{"compound": "FLi2NaS", "space_group": "P4/mmm", "method": "HSE06+D3", "theoretical VBM–CBM gap [eV]": 4.88}
{"compound": "CdO6Pt3", "space_group": "Cmmm", "method": "HSE06 hybrid DFT", "theoretical VBM–CBM gap [eV]": 1.24}
{"compound": "AuF4Na", "space_group": "P4/mbm", "method": "HSE06 hybrid DFT", "theoretical VBM–CBM gap [eV]": 4.15}
{"compound": "stannite Cu2CdSnSe4", "space_group": "I-42m", "method": "HSE06 hybrid DFT", "theoretical VBM–CBM gap [eV]": 0.63, "observed": "band gap 0.98 eV"}
{"compound": "Sc2MoC2N", "space_group": "Immm", "method": "r2SCAN meta-GGA", "theoretical VBM–CBM gap [eV]": 0.00}
{"compound": "Ag3ClTe", "space_group": "R3", "method": "HSE06 hybrid DFT", "theoretical VBM–CBM gap [eV]": 1.65}
{"compound": "O5Te2", "space_group": "P21", "method": "DD-RSH-CAM with spin-orbit coupling", "theoretical VBM–CBM gap [eV]": 4.26}
{"compound": "AgAsF4O", "space_group": "I-4", "method": "HSE06 hybrid DFT", "theoretical VBM–CBM gap [eV]": 3.72}
{"compound": "AlPt2Zr", "space_group": "P63/mmc", "method": "r2SCAN meta-GGA", "theoretical VBM–CBM gap [eV]": 0.00}
{"compound": "I2Pb", "space_group": "Fd-3m", "method": "HSE06 hybrid DFT", "theoretical VBM–CBM gap [eV]": 3.37, "observed": "I2Pb (hexagonal, P-3m1): band gap 2.32 eV (298 K)"}
{"compound": "Ba2Sn", "space_group": "Pnma", "method": "HSE06 hybrid DFT", "theoretical VBM–CBM gap [eV]": 0.37}
{"compound": "Sb4O5", "space_group": "P3m1", "method": "HSE06 hybrid DFT", "theoretical VBM–CBM gap [eV]": 2.91}
{"compound": "MgNa2Pb", "space_group": "P63/mmc", "method": "DFT (PBEsol)", "theoretical VBM–CBM gap [eV]": 0.00, "observed": "band gap 0 eV (metallic, no gap)"}
{"compound": "AlGa4P4Sb", "space_group": "Cm", "method": "HSE06 hybrid DFT", "theoretical VBM–CBM gap [eV]": 1.50}
{"compound": "Ba2AlNbO6", "space_group": "Fm-3m", "method": "HSE06 hybrid DFT", "theoretical VBM–CBM gap [eV]": 4.49}
{"compound": "AsITe", "space_group": "P3m1", "method": "DD-r²SCANH with spin-orbit coupling", "theoretical VBM–CBM gap [eV]": 1.01}
{"compound": "AgAlO4Zn2", "space_group": "I-42m", "method": "r2SCAN meta-GGA", "theoretical VBM–CBM gap [eV]": 0.77}
{"compound": "ClCs2N3", "space_group": "P4/mmm", "method": "HSE06 hybrid DFT", "theoretical VBM–CBM gap [eV]": 5.16}
{"compound": "NaO6TaW", "space_group": "R3", "method": "r2SCAN meta-GGA", "theoretical VBM–CBM gap [eV]": 2.62}
{"compound": "NiSiW", "space_group": "P3m1", "method": "r2SCAN meta-GGA", "theoretical VBM–CBM gap [eV]": 0.00}
{"compound": "La3AgSiS7", "space_group": "P63", "method": "r2SCAN meta-GGA", "theoretical VBM–CBM gap [eV]": 2.26}
{"compound": "CaCl4Cs2", "space_group": "I4/mmm", "method": "DD-r²SCANH with spin-orbit coupling", "theoretical VBM–CBM gap [eV]": 8.61}
{"compound": "CLiN3Sn", "space_group": "P3m1", "method": "HSE06 hybrid DFT", "theoretical VBM–CBM gap [eV]": 0.88}
{"compound": "Os2AlSi", "space_group": "Fm-3m", "method": "r2SCAN meta-GGA", "theoretical VBM–CBM gap [eV]": 0.00}